According to DFT (PBEsol), N1 S1 Zr2 [R$\bar{3}$m] has a theoretical bandgap energy of 0.00 eV. According to hybrid DFT (HSE06), a two-dimensional structure of Hf1 Mo1 Te4 (remark: doubtful: the k-mesh, or the interpolation on it, may be too coarse) has a workfunction of 5.57 eV. At the vdW-DF2 level, Mn2Rh2SbPb3 [Pm] shows a near-Fermi-level density of states (DOS, window half-width ≈ 0.4 eV) of 0.577 states/eV per atom and a largest local magnetic moment (spin contribution) of 3.525 Bohr magnetons. At the DFT (PBEsol) level, rhombohedral aluminum carbide (+3% biaxial strain in the (0001) plane, other dimensions held) (remark: without LO-TO splitting) shows a highest phonon wavenumber at q = 0 (without LO–TO splitting) of 843 cm⁻¹. When unstrained Al4C3 (R-3m) is measured, the highest zone-centre phonon is 864.4 cm⁻¹ (powder, Raman).